Computed values

Q: What does PET-MAD-S 1.6 (machine-learned potential) give for Sn2GeSi (space group Pmm2)?
A: The bulk elastic modulus is 53 GPa.

Task: estimate the PBEsol result for ordered Zr0.5Hf0.5S2 (space group P-4m2).
Answer: density 5.539 g/cc, mean nearest-neighbor separation 2.526 Å, a-axis lattice constant 4.350 Å, cell parameter along the c axis 6.304 Å and ⟨dNN⟩ (S site, 2-fold coordination) 2.526 Å

Q: What does PBEsol give for ordered Mg0.25Cd0.25Zn0.5O (space group Pm) (+1.5% shear strain between [100] and [010])?
A: The directionally averaged hole effective mass (harmonic mean) is 0.511 mₑ, the strain energy per atom is 0.310 meV/atom and the shear stress component is 0.436 GPa.

Q: What does PBE give for RhAl (space group P3m1)?
A: The density is 7.431 g/cc, the mean nearest-neighbor separation is 2.531 Å, the a-axis lattice constant is 2.879 Å, the cell parameter along the c axis is 16.17 Å and the ⟨dNN⟩ (Rh site, 12-fold coordination) is 2.747 Å.
In experiments on RhAl (Pm-3m), the density is 8.1 g/cm³ (X-ray).

Q: What does MACE-MPA-0+D3(BJ) (machine-learned potential) give for SnMgO2 (space group P4mm)?
A: The formation enthalpy is -1.93 eV per atom.

Q: What does PET-MAD-S 1.6 (machine-learned potential) give for Y2BiP3 (space group P-6m2)?
A: The VRH shear modulus G is 41.00 GPa, the Hill-averaged Young's modulus is 104.7 GPa, the elastic stiffness coefficient c11 is 126.2 GPa, the elastic stiffness coefficient c12 is 49.74 GPa, the elastic stiffness coefficient c13 is 46.15 GPa and the elastic stiffness coefficient c33 is 173.8 GPa.

Task: estimate the PBEsol result for FeAg3 (space group Pmm2).
Answer: density 10.12 g/cc, mean nearest-neighbor separation 2.733 Å, a-axis lattice constant 2.733 Å, b 4.627 Å, cell parameter along the c axis 4.922 Å and ⟨dNN⟩ (Fe site, 12-fold coordination) 2.798 Å

Q: What does PBE give for NaYbSe2 (space group R-3m)?
A: The a-axis lattice constant is 4.080 Å, the cell parameter along the c axis is 21.00 Å, the density is 5.827 g/cc and the mean nearest-neighbor separation is 2.887 Å.
In the lab, it shows a = 4.054, c = 20.746 Å (phase I, rhombohedral, hexagonal axes, powder, synchrotron XRD).